Simulation summary

monoclinic ZnHfTa$_2$O$_8$ (space group P2)
functional: HSE06
remark: without LO-TO splitting
highest-frequency Γ mode without LO–TO splitting: 860 cm^-1

CaMg2Al6O12 (space group P-6)
functional: HSE06
remark: without LO-TO splitting
highest-frequency Γ mode without LO–TO splitting: 799 cm^-1

monoclinic Ca$_2$LuTaO$_6$ (space group Pc)
functional: r2SCAN
remark: without LO-TO splitting
highest-frequency Γ mode without LO–TO splitting: 753 cm^-1

rhombohedral Mg$_2$ScTaO$_6$ (space group R3)
functional: r2SCAN
remark: without LO-TO splitting
highest-frequency Γ mode without LO–TO splitting: 789 cm^-1

Ca3WO6 (space group R3)
functional: r2SCAN+U
remark: without LO-TO splitting
highest-frequency Γ mode without LO–TO splitting: 807 cm^-1
measured: Ca3WO6 (P21/c): highest zone-centre phonon 811 cm⁻¹ (powder, Raman)

rhombohedral BiAlO$_3$ (space group R$\bar{3}$)
functional: r2SCAN
remark: without LO-TO splitting
highest-frequency Γ mode without LO–TO splitting: 744 cm^-1

tetragonal Hf$_3$GeO$_8$ (space group I$\bar{4}$2m)
functional: r2SCAN
remark: without LO-TO splitting
highest-frequency Γ mode without LO–TO splitting: 764 cm^-1

tetragonal dysprosium orthoniobate
functional: r2SCAN
remark: without LO-TO splitting
highest-frequency Γ mode without LO–TO splitting: 801 cm^-1

M-fergusonite dysprosium orthotantalate
functional: r2SCAN
remark: without LO-TO splitting
highest-frequency Γ mode without LO–TO splitting: 817 cm^-1

monoclinic ThHf$_2$O$_6$ (space group C2/m)
functional: HSE06
remark: without LO-TO splitting
highest-frequency Γ mode without LO–TO splitting: 734 cm^-1

monoclinic Sc$_2$HfO$_5$ (space group C2/c)
functional: r2SCAN
remark: without LO-TO splitting
highest-frequency Γ mode without LO–TO splitting: 749 cm^-1

triclinic PbLa$_6$O$_4$(PO$_4$)$_4$ (space group P$\bar{1}$)
functional: HSE06
remark: without LO-TO splitting
highest-frequency Γ mode without LO–TO splitting: 1112 cm^-1

Mg31Zn8GeO40 (space group P4/m)
functional: r2SCAN
remark: without LO-TO splitting
highest-frequency Γ mode without LO–TO splitting: 626 cm^-1

monoclinic BaV(PO$_4$)$_2$ (space group C2/m)
functional: r2SCAN+U
remark: without LO-TO splitting
highest-frequency Γ mode without LO–TO splitting: 1168 cm^-1

rhombohedral LaSc(BO$_3$)$_2$ (space group R$\bar{3}$)
functional: r2SCAN
remark: without LO-TO splitting
highest-frequency Γ mode without LO–TO splitting: 1242 cm^-1

ThHfO4 (space group P2/c)
functional: r2SCAN
remark: without LO-TO splitting
highest-frequency Γ mode without LO–TO splitting: 695 cm^-1